LiNbO3-type TiMgO3, manganese dopant on a titanium site, 25% Mn-doped / HSE / calculated largest eigenvalue gap in the neighborhood of the Fermi level: 3.954 eV / calculated gap between the highest occupied and lowest unoccupied levels: 3.954 eV / net spin magnetisation per cell: 3 μ_B / largest local spin magnetic moment μ_spin: 2.696 μ_B [experiment: undoped TiMgO3 (R-3): band gap = 3.7 eV (298 K)]
rhombohedral Al7P4Sb3 in R3, neutral vacant aluminum site (site 1 of 3), supercell size: 42 atoms / HSE / calculated largest eigenvalue gap in the neighborhood of the Fermi level: 1.502 eV / calculated gap between the highest occupied and lowest unoccupied levels: 0.000 eV
orthorhombic CrTlO2Cl2 in Pmm2 / HISS / calculated largest eigenvalue gap in the neighborhood of the Fermi level: 3.447 eV / calculated gap between the highest occupied and lowest unoccupied levels: 3.447 eV / largest local spin magnetic moment μ_spin: 2.681 μ_B
rhombohedral FeLa2LiO6 in R-3, titanium dopant on a lanthanum site, 1/8 substitution / HSE (remark: not the ground state) / calculated largest eigenvalue gap in the neighborhood of the Fermi level: 2.164 eV / calculated gap between the highest occupied and lowest unoccupied levels: 2.164 eV / net spin magnetisation per cell: 11 μ_B / largest local spin magnetic moment μ_spin: 2.703 μ_B
Al2Te2ClI in Cm, neutral Te vacancy (site 2 of 2), 36-atom cell / r2SCAN+D3(BJ) / calculated largest eigenvalue gap in the neighborhood of the Fermi level: 1.625 eV / calculated gap between the highest occupied and lowest unoccupied levels: 1.625 eV
LiZnPO4 in I-4, Sn substituting for P, 1 in 5 / HSE / calculated largest eigenvalue gap in the neighborhood of the Fermi level: 4.178 eV / calculated gap between the highest occupied and lowest unoccupied levels: 0.219 eV / net spin magnetisation per cell: 1 μ_B / largest local spin magnetic moment μ_spin: 0.211 μ_B
monoclinic W2GaCuO8 in C2/c, neutral vacant copper site, supercell size: 48 atoms / CAM-B3LYP / calculated largest eigenvalue gap in the neighborhood of the Fermi level: 1.450 eV / calculated gap between the highest occupied and lowest unoccupied levels: 0.000 eV / net spin magnetisation per cell: 1 μ_B / largest local spin magnetic moment μ_spin: 0.448 μ_B
Bi2Sb4S4Te5, tin dopant on a bismuth site (next to 2 S and 4 Te) in a sheet, 1/4 substitution / HISS / calculated largest eigenvalue gap in the neighborhood of the Fermi level: 0.684 eV / calculated gap between the highest occupied and lowest unoccupied levels: 0.214 eV / largest local spin magnetic moment μ_spin: 0.149 μ_B
monoclinic V3LiO8 in P2_1/m, germanium dopant on a vanadium site (5-fold site), 1/12 substitution / sX-LDA / calculated largest eigenvalue gap in the neighborhood of the Fermi level: 3.015 eV / calculated gap between the highest occupied and lowest unoccupied levels: 3.015 eV / net spin magnetisation per cell: 1 μ_B / largest local spin magnetic moment μ_spin: 0.852 μ_B
monoclinic AlGa5PAs5 in Cm / r²SCAN / calculated largest eigenvalue gap in the neighborhood of the Fermi level: 1.314 eV / calculated gap between the highest occupied and lowest unoccupied levels: 1.314 eV
tetragonal WNaKO2F4 in P4/nmm, neutral tungsten-on-sodium antisite defect, supercell size: 36 atoms / r2SCANh (remark: doubtful) / calculated largest eigenvalue gap in the neighborhood of the Fermi level: 1.296 eV
Na2ZnSn2S6 in Fdd2 / HSE / calculated largest eigenvalue gap in the neighborhood of the Fermi level: 2.865 eV / calculated gap between the highest occupied and lowest unoccupied levels: 2.865 eV [experiment: band gap = 2.71 eV (orthorhombic)]
In4AlAsSb4 in Imm2 / HSE / calculated largest eigenvalue gap in the neighborhood of the Fermi level: 0.499 eV / calculated gap between the highest occupied and lowest unoccupied levels: 0.499 eV
orthorhombic ZnCu2GeS4, gallium dopant on a germanium site, 1/4 substitution / LDA / calculated largest eigenvalue gap in the neighborhood of the Fermi level: 0.664 eV / calculated gap between the highest occupied and lowest unoccupied levels: 0.000 eV [experiment: undoped ZnCu2GeS4 (orthorhombic, Pmn21): band gap = 2.0 eV]
tetragonal BiAlNi2Ti2 in I-42d, tantalum dopant on a titanium site, 1/8 substitution / vdW-DF3-opt1 / calculated largest eigenvalue gap in the neighborhood of the Fermi level: 0.531 eV / calculated gap between the highest occupied and lowest unoccupied levels: 0.000 eV
monoclinic Cd4MgSeTe4 in Cm, phosphorus dopant on a tellurium site (site 3 of 4), 1/12 substitution / HSE / calculated largest eigenvalue gap in the neighborhood of the Fermi level: 1.632 eV / calculated gap between the highest occupied and lowest unoccupied levels: 0.000 eV
FrLiWO4 in I-4 / HSE / calculated largest eigenvalue gap in the neighborhood of the Fermi level: 5.972 eV / calculated gap between the highest occupied and lowest unoccupied levels: 5.972 eV
RbAuC2 in P4/mmm, Sr substituting for Rb, 1 in 8 / optB88-vdW / calculated largest eigenvalue gap in the neighborhood of the Fermi level: 1.868 eV / calculated gap between the highest occupied and lowest unoccupied levels: 0.000 eV
tetragonal GaInCu2S4 in I-42m, silver dopant on a copper site, 12.5% Ag-doped / evGW@r2SCAN / calculated largest eigenvalue gap in the neighborhood of the Fermi level: 0.797 eV / calculated gap between the highest occupied and lowest unoccupied levels: 0.797 eV
monoclinic ZnCd3S3Te in Cm / r2SCANh / calculated largest eigenvalue gap in the neighborhood of the Fermi level: 1.269 eV / calculated gap between the highest occupied and lowest unoccupied levels: 1.269 eV
CuAu-ordered CuInS2 in P-4m2, Sb substituting for In, 1 in 8 / EV93 / calculated largest eigenvalue gap in the neighborhood of the Fermi level: 0.828 eV / calculated gap between the highest occupied and lowest unoccupied levels: 0.828 eV [experiment: undoped CuInS2 (tetragonal, I-42d): band gap = 1.5 eV (direct)]
orthorhombic AlInPSb in Pmc2_1, tin dopant on an antimony site, 1/8 substitution / HSE / calculated largest eigenvalue gap in the neighborhood of the Fermi level: 0.368 eV / calculated gap between the highest occupied and lowest unoccupied levels: 0.000 eV
K2NiF4-type Ca2SiO4, barium dopant on a calcium site, 1/10 substitution / r2SCAN+rVV10 / calculated largest eigenvalue gap in the neighborhood of the Fermi level: 4.691 eV / calculated gap between the highest occupied and lowest unoccupied levels: 4.691 eV
rhombohedral ScKS2 in R-3m, phosphorus dopant on a sulfur site, 1/14 substitution / GAM / calculated largest eigenvalue gap in the neighborhood of the Fermi level: 1.276 eV / calculated gap between the highest occupied and lowest unoccupied levels: 0.137 eV
alpha-GaTe, mercury dopant on a gallium site (site 1 of 3), 1/18 substitution / r2SCAN+D4 / calculated largest eigenvalue gap in the neighborhood of the Fermi level: 1.112 eV / calculated gap between the highest occupied and lowest unoccupied levels: 0.000 eV [experiment: undoped GaTe (monoclinic layered, C2/m): band gap = 1.66 eV (photoluminescence)]
monoclinic AlIn2P3 in C2, tin dopant on an indium site (site 2 of 3), 1/16 substitution / GGA-PBEsol / calculated largest eigenvalue gap in the neighborhood of the Fermi level: 1.209 eV / calculated gap between the highest occupied and lowest unoccupied levels: 0.000 eV
Rb2NaLiTe2 in P-4m2 / HSE / calculated largest eigenvalue gap in the neighborhood of the Fermi level: 2.913 eV / calculated gap between the highest occupied and lowest unoccupied levels: 2.913 eV
rhombohedral HfSr4O6 in R-3c / HISS / calculated largest eigenvalue gap in the neighborhood of the Fermi level: 6.182 eV / calculated gap between the highest occupied and lowest unoccupied levels: 6.182 eV
AlScO3 perovskite, germanium dopant on an aluminum site, 25% Ge-doped / HSE / calculated largest eigenvalue gap in the neighborhood of the Fermi level: 4.008 eV / calculated gap between the highest occupied and lowest unoccupied levels: 0.825 eV / net spin magnetisation per cell: 1 μ_B / largest local spin magnetic moment μ_spin: 0.303 μ_B
tetragonal AlCd2AgS4 in I-42m, germanium dopant on an aluminum site, 1/4 substitution / vdW-DF2 / calculated largest eigenvalue gap in the neighborhood of the Fermi level: 0.778 eV / calculated gap between the highest occupied and lowest unoccupied levels: 0.000 eV
β-Si3N4 in P6_3/m, gold dopant on a silicon site, 1/18 substitution / HSE / calculated largest eigenvalue gap in the neighborhood of the Fermi level: 3.079 eV / calculated gap between the highest occupied and lowest unoccupied levels: 1.236 eV [experiment: undoped Si3N4 (amorphous): band gap = 5.0 eV (stoichiometric)]
orthorhombic GeSi11 in Fmm2 / r²SCAN / calculated largest eigenvalue gap in the neighborhood of the Fermi level: 0.404 eV / calculated gap between the highest occupied and lowest unoccupied levels: 0.404 eV